WC-type tantalum(III) nitride, uniaxial [0001] strain of +3%
functional: r2SCAN+SOC
volume: 11.0 Å3/atom
measured: unstrained TaN (P-6m2): volume 10.78 Å³/atom (diffraction)

AgCuSb2 (P-3m1)
functional: DFT (PBE)
volume: 22.6 Å3/atom

cubic trinickel silicide (Ni$_3$Si) (No. 221), uniaxial [111] strain of -1.6%
functional: DFT (PBEsol)
volume: 10.3 Å3/atom

zinc-blende ZnS (No. 216), uniaxial [111] strain of -0.75%
functional: Stillinger-Weber (force field)
volume: 19.7 Å3/atom
measured: unstrained ZnS (F-43m): volume 19.09 Å³/atom (diffraction)

gallium monophosphide (GaP)
functional: r2SCAN+SOC
volume: 20.3 Å3/atom
measured: volume 20.24 Å³/atom (diffraction)

aluminium arsenide (AlAs), biaxial ε$_∥$ = +1.5%, (110) plane
functional: DFT (PBEsol)
volume: 23.4 Å3/atom
measured: unstrained AlAs (F-43m): volume 22.67 Å³/atom (diffraction)

cubic Li$_8$ICl$_7$ (No. 225)
functional: r2SCAN meta-GGA
volume: 17.9 Å3/atom

orthorhombic Ti$_3$HfN$_4$ (No. 65)
functional: MACE-MPA-0 (machine-learned potential)
volume: 10.2 Å3/atom